First-principles data

compound	symmetry	system	theory	remark	result	observed
In4TeSeS2	-	nanosheet, +2% uniaxial strain in its plane, at right angles to a shortest lattice vector	DFT-PBEsol	doubtful	electron affinity χ 4.5 eV	-
Fe3Co2Ni	Cmmm	-	PET-OMat-S (machine-learned potential)	-	isotropic shear modulus μ (Hill approximation) 56.49 GPa; Young's modulus (Voigt–Reuss–Hill average) 152.7 GPa	-
tetragonal tungsten silicide	-	-	PBE+SOC	-	electronic DOS in a window of about ±0.2 eV centered on the Fermi energy 0.090 states/eV per atom	-
scheelite-type potassium tetraoxotechnetate(VII)	-	at 9 GPa	DFT-HSE06	-	calculated bandgap 4.5 eV	-
HfZrNb2N4	P2/m	+1.6% biaxial strain in the (001) plane, other dimensions held	DFT-PBE	-	electronic DOS in a window of about ±0.2 eV centered on the Fermi energy 0.357 states/eV per atom	-
Ni3Cu3Sn2	Amm2	-1.5% biaxial strain in the (001) plane	DFT-PBEsol	-	distance from Sn to its farthest first-shell neighbor 2.719 angstrom; ε⊥ (normal to the (001) plane) 1.681 %	-
Mg7SeTe6	R-3m	+1.2% biaxial strain in the (0001) plane	DFT-PBE	-	average volume per atom 26 Å³/atom	-
Nb3W4Mo	Cmm2	-1% biaxial strain in the (001) plane	PET-OMat-S (machine-learned potential)	-	average volume per atom 17 Å³/atom	-
NaLi2CuTiSe4	P-42m	at 1 GPa	DFT-PBE	-	calculated bandgap 1.6 eV	-
Hf2GeSiO8	I-4m2	-	DFT-r2SCAN	-	formation energy -3.2 eV/atom	-
NaGe5	P-421m	-1% uniaxial strain along [110]	DFT-r2SCAN	-	average volume per atom 21 Å³/atom	-
Zn6SeS2Te3	P31m	-	PET-OMat-S (machine-learned potential)	-	elastic stiffness constant C44 18.43 GPa; polycrystalline Poisson's ratio ν (Hill average) 0.309; longitudinal sound speed in the polycrystalline material 4.035 km s⁻¹; polycrystalline shear wave velocity 2.120 km s⁻¹; Debye temperature (elastic) 240.2 K	-
CaWO3	Pm-3m	at 2 GPa	DFT-r2SCAN	-	electronic DOS in a window of about ±0.2 eV centered on the Fermi energy 0.317 states/eV per atom	-
Bi2InSbSe6	-	nanosheet	PBE0@PBE	doubtful	electron affinity χ 4.5 eV	-
LuGaO3	P63/mmc	-2.4% biaxial strain in the (11-20) plane, other dimensions held	HSE06@PBE	-	calculated smallest direct gap 4.904 eV	-
Hg2PBr	R3m	+1.5% biaxial strain in the (0001) plane	PBE+D3(BJ)	-	length of lattice vector a 4.394 angstrom; c-axis lattice parameter 21.81 angstrom; ρ 6.996 g cm⁻³; ⟨dNN⟩ 2.588 angstrom; minimum distance from P to its nearest neighbors 2.439 angstrom; distance from P to its farthest first-shell neighbor 2.542 angstrom	-
PbSb2Te4	R-3m	-	rev-vdW-DF2	-	average volume per atom 33 Å³/atom	-
NaAlSi	P4/nmm	-	DFT (LDA)	-	average volume per atom 20 Å³/atom	volume 21.03 Å³/atom (diffraction)
PbZnSSe	P4/mmm	on the lattice of PbCdSSe	DFT-r2SCAN	-	electronic DOS in a window of about ±0.2 eV centered on the Fermi energy 0.186 states/eV per atom; Fermi velocity averaged over the Fermi surface 6.854 10⁵ m/s	-
NaTi2CAs	P4mm	-1.2% uniaxial strain along [100]	DFT-PBEsol	-	c-axis lattice parameter 5.867 angstrom; ρ 3.599 g cm⁻³; ⟨dNN⟩ 2.249 angstrom; minimum distance from C to its nearest neighbors 2.063 angstrom; distance from C to its farthest first-shell neighbor 2.086 angstrom; average lateral strain 0.451 %	-
MnFeCo3Ni3	P-4m2	-	r2SCAN+rVV10	-	electronic DOS in a window of about ±0.2 eV centered on the Fermi energy 0.602 states/eV per atom; electron spin polarization in an energy window around EF -47.17 %; maximum local spin moment 3.605 μ_B	-
L12 Pt3Fe	Pm-3m	-	rev-vdW-DF2	-	magnetic moment 1.1 μB per atom	Pt3Fe (disordered fcc, Fm-3m): saturation moment per atom 1 μB (disordered by cold working, low temperature)
Ba2PCl	R-3m	-1.5% biaxial strain in the (10-10) plane	AM05	-	average volume per atom 34 Å³/atom	unstrained Ba2PCl (R-3m): volume 35.15 Å³/atom (diffraction)
Fe2CoPd	Amm2	-	MACE-MPA-0 (machine-learned potential)	-	isotropic shear modulus μ (Hill approximation) 54.37 GPa; Young's modulus (Voigt–Reuss–Hill average) 146.1 GPa	-
LaAu3SiAl	P2/m	-4.5% uniaxial strain along [100], other dimensions held	DFT-PBE	-	electronic DOS in a window of about ±0.2 eV centered on the Fermi energy 0.364 states/eV per atom; energy relative to the unstrained structure 22.71 meV per atom; axial stress under uniaxial loading (tensile positive) -8.601 GPa	-
Ta2S5	I4/mmm	at 3 GPa	DFT (LDA)	doubtful: it includes the strain energy of another functional's geometry	enthalpy relative to the Cmmm phase 352.5 meV per atom	-
Ge3Si	P-4m2	-0.75% uniaxial strain along [100]	GFN1-xTB (tight binding)	-	average volume per atom 24 Å³/atom	-
Mn5SbO12	C2/m	+3.6% biaxial strain in the (001) plane	PBE+D3(BJ)	doubtful	energy relative to the unstrained structure 31.42 meV per atom	-
Mn2SnS4	Cmmm	-2.4% biaxial strain in the (001) plane	WC	doubtful	electronic DOS in a window of about ±0.2 eV centered on the Fermi energy 0.117 states/eV per atom	-
HfTi3O8	P2	+1% uniaxial strain along [001]	GFN1-xTB (tight binding)	-	average volume per atom 10 Å³/atom	-
TiGeO4	Cmmm	-	SevenNet-0 (machine-learned potential)	-	isotropic shear modulus μ (Hill approximation) 106.5 GPa; Young's modulus (Voigt–Reuss–Hill average) 269.3 GPa; polycrystalline Poisson's ratio ν (Hill average) 0.264; longitudinal sound speed in the polycrystalline material 8.171 km s⁻¹; polycrystalline shear wave velocity 4.625 km s⁻¹; Debye temperature (elastic) 704.8 K	-
TiGe	P63/mmc	-	MACE-MPA-0 (machine-learned potential)	-	lowest zone-center optical phonon frequency (negative if imaginary) 85.06 cm⁻¹	-